tetragonal BaO2 (space group I4/mmm) / PET-OMat-S (machine-learned potential) / bulk elastic modulus: 66 GPa [measured: bulk modulus 105 GPa]
NbW2Ge2Si4 (space group Fmm2) / PBEsol / bulk elastic modulus: 203 GPa
Cd4SnS5 (space group #166) / MACE-MPA-0 (machine-learned potential) / bulk elastic modulus: 68 GPa
ordered In0.5Ga1.5Se2Te (space group #8) / PET-OMAD-S+D3(BJ) (machine-learned potential) / bulk elastic modulus: 35 GPa
Pt2Pd5 (space group #12) / EAM (force field) / bulk elastic modulus: 242 GPa
Fe4PtPd3 (space group #12) / EAM (force field) / bulk elastic modulus: 178 GPa
Ta4Mo2C3 (space group #156), using the Ta4Cr2C3 cell parameters / r2SCAN / bulk elastic modulus: 365 GPa
Y2Mn3CoGe4 (space group P-4m2) / PET-OMat-S (machine-learned potential) / bulk elastic modulus: 105 GPa
ordered CdSe0.125S0.375Te0.5 (space group #5) / PET-OMat-S (machine-learned potential) / bulk elastic modulus: 41 GPa
CsFeF6 (space group #166) / PBEsol / bulk elastic modulus: 15 GPa
Cr3HfCN3 (space group #123) / PET-OMat-S (machine-learned potential) / bulk elastic modulus: 218 GPa
MoIrCo6 (space group P4/mmm) / SevenNet-0 (machine-learned potential) / bulk elastic modulus: 283 GPa
HfSe2 (space group #194) / optPBE-vdW / bulk elastic modulus: 32 GPa
Ta4AuC2Sb (space group #187) / PET-MAD-S 1.6 (machine-learned potential) / bulk elastic modulus: 191 GPa
Mn2Fe3Co3 (space group R-3m) / MEAM (force field) / bulk elastic modulus: 177 GPa
LiIrSn2O6 (space group #146) / r2SCAN / bulk elastic modulus: 150 GPa
Pt3NiGe4 (space group #6) / r2SCAN / bulk elastic modulus: 156 GPa
Cd5HgSe3Te3 (space group #156) / Stillinger-Weber (force field) / bulk elastic modulus: 47 GPa
MoCo6Ti5 (space group #65) / PET-OMat-S (machine-learned potential) / bulk elastic modulus: 162 GPa
CO2 (space group #136), at a pressure of 4 GPa / LDA / bulk elastic modulus: 40 GPa [measured: CO2 (Pa-3) at ambient pressure: bulk modulus 8 GPa (from measured speeds of sound)]
Ga4PAsSb2 (space group Amm2), at 1 GPa / MACE-MPA-0 (machine-learned potential) / bulk elastic modulus: 60 GPa
Mn2Fe2PdNi3 (space group #12) / PET-OMat-S (machine-learned potential) / bulk elastic modulus: 122 GPa
Zn5HgSSe5 (space group #146) / Stillinger-Weber (force field) / bulk elastic modulus: 73 GPa
Ta5Hf2 (space group I4/mmm) / PET-OMAD-S (machine-learned potential) / bulk elastic modulus: 134 GPa
ZrCoNi6 (space group #123) / r2SCAN / bulk elastic modulus: 195 GPa
Na2ThAs2 (space group P-3m1) / MACE-MPA-0 (machine-learned potential) / bulk elastic modulus: 47 GPa
hexagonal CdTe / WC / bulk elastic modulus: 42 GPa [measured: CdTe (zincblende, F-43m): bulk modulus 44.5 GPa]
InHSe (space group #2) / rev-vdW-DF2 / bulk elastic modulus: 11 GPa
ordered Sn0.25Ge0.75Te (space group #47) / PET-OMAD-S (machine-learned potential) / bulk elastic modulus: 47 GPa [measured: Sn0.25Ge0.75Te (alloy, R3m): bulk modulus 34 GPa (resonant ultrasound spectroscopy at room temperature)]
Mg3CdN2O (space group #123) / CHGNet 0.3.0 (machine-learned potential) / bulk elastic modulus: 107 GPa
Mn3Fe2Co (space group Pm) / PET-OMat-S (machine-learned potential) / bulk elastic modulus: 107 GPa
YInPb2O7 (space group Imma) / PET-OMat-S (machine-learned potential) / bulk elastic modulus: 133 GPa